First-principles data

[r²SCAN] GePtSc2 [No. 11]: volume = 19.1 Å³ per atom
[r²SCAN+U+rVV10] Mn2CrSbO6 [R3]: volume = 11.2 Å³ per atom [experiment: Mn2CrSbO6 (P21/c): volume = 10.63 Å³/atom (300 K, diffraction)]
[r²SCAN] AgAlGeTe4 [No. 82]: volume = 31.8 Å³ per atom
[r²SCAN] YNbSi [P4/nmm]: volume = 20.9 Å³ per atom